DFT results

compound, space group, system, method, remark, result, experiment
tetragonal MgHgCd2S4, "I-42m, #121", -, r2SCAN+rVV10, -, mean atomic volume 24.5 A^3/atom, -
HfCoSn, P-62c, no spin, DFT (r2SCAN), -, calculated density 11.55 g/cm³; cohesive energy per atom 5.14 eV atom⁻¹; Fermi-level density of states 0.459 per eV per atom, -
tetragonal CaSnSe2, "P4/mmm, #123", -, hybrid DFT (HSE06), without spin-orbit coupling, calculated bandgap energy 0.00 eV, -
tetragonal Mo2N, -, -, DFT (r2SCAN), -, heat of formation -0.32 eV atom⁻¹, "formation enthalpy = -81.9 kJ/mol (at 298 K, by combustion calorimetry)"